First-principles data

GFN1-xTB (tight binding) run on Al₅As₄Sb [Imm2] finished: volume = 22.3 Å³ per atom
AM05 run on KNaS [P4/nmm] finished: volume = 26.1 Å³ per atom
DFT-r2SCAN run on AuAlS2 [C2/c], +0.75% biaxial strain in the (001) plane finished: volume = 19.1 Å³ per atom
DFT (LDA) run on YSbOS₂ [P4/nmm] finished: volume = 19.4 Å³ per atom
DFT-r2SCAN run on Ba2Cd2In [Immm] finished: volume = 34.8 Å³ per atom
DFT-PBEsol run on L12 titanium trialuminide finished: volume = 15.4 Å³ per atom
PET-OMAD-S+D3(BJ) (machine-learned potential) run on W₂MoS₅Se [Cm] finished: volume = 16.8 Å³ per atom
DFT-PBEsol run on CsCl-type TiRu finished: volume = 14.1 Å³ per atom; vs measured: volume = 14.42 Å³/atom (diffraction)